Compound & Symmetry & experimental value & Method & Remark & Result \\
\hline
scheelite-type hafnium silicate & I4_1/a & HfSiO4 (I41/amd): formation enthalpy -2050 kJ/mol (powder, 298 K, drop solution calorimetry) & DFT-r2SCAN & - & E_f -3.38 eV/atom \\
BaFe2OS2 & Pmmn & ordered moment 3.17 μB (for Fe, 1.8 K, neutron powder diffraction) & DFT-r2SCAN & - & maximum magnetic moment on an individual atom 2.89 μB; magnetization 0.00 T; magnetic energy difference ΔE = E_other − E_FM (lowest-energy other order) -91 meV per magnetic atom \\
F7Fe2Li & C2/c & - & r2SCAN+U & - & mass per unit volume 3.10 g/cm^3; decomposition energy ΔE_d (compound minus competing phases) 18 meV per atom \\
Be2UN2 & P-3m1 & - & DFT-r2SCAN & the magnetic order is undecided & maximum magnetic moment on an individual atom 1.58 μB; magnetization 0.48 T; absolute DOS spin polarization at E_F 20 %; magnetic energy difference ΔE = E_other − E_FM (lowest-energy other order) 1 meV per magnetic atom \\
K6BiH2Br & Fm-3m & - & r2SCAN+rVV10 & - & mass per unit volume 2.86 g/cm^3; cohesive energy per atom 2.13 eV/atom \\
AlInS4Si & P-42c & - & DFT-r2SCAN & - & net spin moment 0.00 Bohr magnetons per atom \\
CrO3V & R3c & - & r2SCAN+U & the magnetic order is undecided & net spin moment 0.00 Bohr magnetons per atom \\
GaLiNi2 & Fm-3m & - & DFT-r2SCAN & - & maximum magnetic moment on an individual atom 0.20 μB; magnetization 0.09 T; absolute DOS spin polarization at E_F 38 %; magnetic energy difference ΔE = E_other − E_FM (lowest-energy other order) 6 meV per magnetic atom \\
AgCl6Tc & P-1 & - & DFT-r2SCAN & - & mass per unit volume 3.72 g/cm^3; decomposition energy ΔE_d (compound minus competing phases) 13 meV per atom; cohesive energy per atom 2.91 eV/atom; total DOS at the Fermi energy 0.40 per eV per atom \\
CsCl-type LiTl & - & - & DFT-r2SCAN & - & mass per unit volume 8.57 g/cm^3; cohesive energy per atom 2.08 eV/atom; total DOS at the Fermi energy 0.33 per eV per atom \\
BaCrSe2 & Cmcm & - & DFT-PBE & - & E_f -1.20 eV/atom \\
AgVO3 (silver metavanadate) & C2/c & - & DFT-r2SCAN & - & theoretical bandgap 0.81 eV \\
Bi2O2S (bismuth oxysulfide) & P-3m1 & - & r2SCAN+D4 & - & V/N 18.3 Å^3/atom \\
Mg4Ni2O11U2 & P4/mmm & - & r2SCAN+U & - & E_f -2.83 eV/atom \\
CsCl-type osmium monosilicide & - & OsSi (P213): volume 13.22 Å³/atom (diffraction) & DFT-r2SCAN & - & V/N 12.7 Å^3/atom \\
Zn2P2S6 (zinc phosphorus trisulfide) & C2/m & - & DFT-r2SCAN & - & first-step O2 uptake by mass 2.9 % \\
CsK2O2Rb & Pmn2_1 & - & DFT-r2SCAN & - & E_f -1.10 eV/atom \\
AlCl4Hg3 & P-1 & - & r2SCAN+D4 & - & net spin moment 0.00 Bohr magnetons per atom \\
Li2BaAg & P4/nmm & - & DFT-r2SCAN & - & V/N 30.5 Å^3/atom \\
Li4MnCu4P & P4/n & - & DFT-r2SCAN & - & V/N 12.9 Å^3/atom \\
As2IrTh3 & P4/nmm & - & DFT-r2SCAN & - & V/N 26.6 Å^3/atom \\
WOBr3 (tungsten oxytribromide) & C2/m & - & r2SCAN+U+rVV10 & - & maximum magnetic moment on an individual atom 0.42 μB; magnetization 0.00 T; magnetic energy difference ΔE = E_other − E_FM (lowest-energy other order) -1 meV per magnetic atom \\
CaN2Ti & Pmmn & - & DFT-PBE & - & E_f -1.40 eV/atom \\
CrGeTe3 (chromium germanium telluride) & R-3 & saturation moment per atom 0.6 μB (layered van der Waals honeycomb, single crystal, 2 K, isothermal magnetization) & DFT-PBE & - & net spin moment 0.60 Bohr magnetons per atom \\